With DFT (LDA), we obtain for orthorhombic GeS a hole effective mass m_h* harmonically averaged over directions of 0.335 m_e. In experiments on GeS (Pnma), the hole mass is 2.44 m_e (orthorhombic layered, along c, 77 K, ARPES).
With DFT-r2SCAN, we obtain for IrCu2Al3 (space group Cmmm) (+1.2% biaxial strain in the (001) plane) a longest Al–X distance (X = first-shell neighbor) of 3.021 Å and an out-of-plane strain normal to (001) of -1.394 %.
Calculations on CuAu-ordered GaAlN₂ (-1.5% biaxial strain in the (110) plane, other dimensions held) with DFT-PBE (remark: without LO-TO splitting) yield a highest phonon wavenumber at q = 0 (without LO–TO splitting) of 694 cm⁻¹.
Calculations on NaPbI₃ (space group Pm3̄m, No. 221) with GW (G₀W₀@PBE) yield a calculated bandgap of 1.89 eV.
With TPSS, we obtain for hcp Hf (space group P6₃/mmc, No. 194) a V/N of 22.0 A^3/atom. Experiment gives Hf (P63/mmc) a volume of 22.35 Å³/atom (diffraction).
With DFT-PBE, we obtain for TiMoN2 (space group P-3m1) (on the lattice of HfMoN2) (remark: doubtful) an electronic density of states near the Fermi level (within about 0.2 eV) of 0.345 states/eV per atom.
With Stillinger-Weber (force field), we obtain for wurtzite CdTe (space group P6₃mc, No. 186) (+1.5% uniaxial strain along [1-100], other dimensions held) (remark: without LO-TO splitting) a highest phonon wavenumber at q = 0 (without LO–TO splitting) of 168 cm⁻¹. Experimentally, unstrained CdTe (F-43m) has a highest zone-centre phonon of 141 cm⁻¹ (Raman scattering).
With DFT (LDA), we obtain for TiS₂ (space group P6₃mc, No. 186) (on the lattice of SnS2) a calculated bandgap of 0.19 eV. Experimentally, unstrained TiS2 (1T, P-3m1) has a band gap of 0.17 eV.
Calculations on SiGe₅N₈ (space group Pm, No. 6) (+1.5% biaxial strain in the (001) plane) with vdW-DF2 (remark: doubtful) yield a hole effective mass m_h* harmonically averaged over directions of 1.562 m_e.
With DFT-PBE, we obtain for Sr₂Ir₂O₅ (space group P4/mmm, No. 123) an electronic density of states near the Fermi level (within about 0.2 eV) of 0.651 states/eV per atom, a spin polarization around the Fermi energy of -25.25 % and a maximum local spin moment of 0.625 Bohr magnetons.
With DFT-HSE06, we obtain for PbBr₂ (space group Pnma, No. 62) (on the lattice of PbCl2) a calculated bandgap of 3.86 eV.
Calculations on marshite (CuI) with PBEsol+D3(BJ) yield a V/N of 25.1 A^3/atom. Measurements on it find a volume of 27.74 Å³/atom (diffraction).
With PW91, we obtain for half-Heusler TiNiGe a lowest zone-centre optic mode frequency (negative when imaginary) of 233.5 cm⁻¹, an average electronic part of the relative permittivity of 22.59, an orientationally averaged refractive index in the long-wavelength limit of 4.753 and an optical birefringence (extraordinary minus ordinary) of 0.000.
With MACE-MPA-0 (machine-learned potential), we obtain for tetragonal rutile SnO₂ (+1% biaxial strain in the (001) plane) a lowest zone-centre optic mode frequency (negative when imaginary) of 120.9 cm⁻¹.
Calculations on TaPt₂Si₃ (space group Pmc2₁, No. 26) with LAK (remark: doubtful: it includes the strain energy of another functional's geometry) yield an E_form of -0.54 eV/atom.
Calculations on Ba₂Bi₂O₅ (space group P2₁/c, No. 14) (-1.2% biaxial strain in the (001) plane) with DFT-r2SCAN yield a V/N of 18.6 A^3/atom.
With DFT-PBE, we obtain for Er₂CoC₄ (space group Ibam, No. 72) an E_form of -0.30 eV/atom.
With DFT-PBEsol, we obtain for a sheet of TiTe2 a lowest zone-centre optic mode frequency (negative when imaginary) of 94.92 cm⁻¹.
Calculations on Sr₃MgNb₂O₉ (space group P3̄m1, No. 164) (+0.5% uniaxial strain along [11-20]) with WC yield an average electron effective mass of 0.66 m_e.
With PBE+D3, we obtain for Cd₃HgS₃Se (space group Pm, No. 6) (+3% uniaxial strain along [001]) an average electron effective mass of 0.08 m_e.
Calculations on face-centered cubic Ir with DFT-PBE yield an elastic constant C44 of 258.4 GPa, an isotropic Poisson ratio (VRH) of 0.238, a polycrystalline P-wave velocity of 5.413 km s⁻¹, a S-wave velocity of the polycrystalline material of 3.173 km s⁻¹ and a Debye temperature Θ_D from the average sound velocity of 430.1 K. In experiments on it, the C44 is 256 GPa (single crystal, 300 K), the Poisson's ratio is 0.26 (fcc, 293 K), the longitudinal speed of sound is 5.444 km/s (298 K, quasi-isotropic), the transverse speed of sound is 3050 m/s (fcc) and the Debye temperature is 420 K (calorimetric, fit of specific heat).
With DFT-PBE, we obtain for Al₂B₂N₃Sb (space group Amm2, No. 38) a longest Sb–X distance (X = first-shell neighbor) of 2.928 Å.
Calculations on Bi₃SbTe₆ (space group R3m, No. 160) (-2.4% biaxial strain in the (0001) plane) with SevenNet-0+D3(BJ) (machine-learned potential) yield a total energy per atom referenced to zero strain of 5.663 meV atom⁻¹ and an average in-plane stress (σ_xx + σ_yy)/2 (tensile > 0) of -1.175 GPa.
With PET-MAD-S 1.6 (machine-learned potential), we obtain for Hf₂Pt₂S₇Se (space group Cm, No. 8) a B_0 of 44 GPa.